Simulation summary

Compound	Symmetry	Case	Functional	Remark	Result	measured
tetragonal VPtAl2	P4/mmm	-	r2SCAN meta-GGA	-	volume per atom 14.2 Å^3/atom	-
PbSn	Pmma	-	TPSS	-	density of states within about 0.2 eV of the Fermi energy 0.202 states/eV per atom; Fermi velocity averaged over the Fermi surface 6.782 10⁵ m/s	-
tetragonal Pd5In2Cu	I4/mmm	-	r2SCAN meta-GGA	-	volume per atom 15.6 Å^3/atom	-
NaAl2S3I	Cm	-2.25% biaxial strain in the (001) plane	mBEEF	doubtful: the cell may not be fully relaxed	strain energy E_s 6.339 meV atom⁻¹; mean in-plane stress σ_∥ (positive = tensile) -1.573 GPa	-
tetragonal Pt4S3O	I-42m	-	rSCAN	doubtful: it includes the strain energy of another functional's geometry	PtS–PtO mixing energy (P42/mmc endmembers as reference) 17.91 meV atom⁻¹	-
PbF2	P42/mnm	-	HSE06 hybrid DFT	-	computed electronic band gap 4.86 eV	PbF2 (CaF2 type, Fm-3m): band gap 5.0 eV (approximate)
trigonal V5Mo	P-3m1	-1.2% biaxial strain in the (0001) plane	PET-OMAD-S (machine-learned potential)	without LO-TO splitting	ω_max(Γ) 295 cm^-1	-
orthorhombic LaSe2	Immm	+2.25% biaxial strain in the (010) plane, other dimensions held	HSE06 hybrid DFT	-	computed electronic band gap 1.97 eV	LaSe2 (P21/c): band gap 1.06 eV (film, optical transmission)
Hf2ZrTaTi8	C2/m	-	SevenNet-l3i5 (machine-learned potential)	-	compression modulus 112 GPa	-
NiSnO3	R-3	-2.25% uniaxial strain along [11-20]	HSE06 hybrid DFT	-	largest local spin magnetic moment μ_spin 1.752 Bohr magnetons; strain energy E_s 4.094 meV atom⁻¹; σ_uniaxial (tensile > 0) -5.162 GPa	-
rhombohedral PtPbF6	R-3	-	RPA@r2SCAN	-	ΔE_f -1.79 eV atom⁻¹	-
rhombohedral SnGe3	R-3m	+2% uniaxial strain along [11-20]	HSE12	-	computed electronic band gap 0.00 eV	-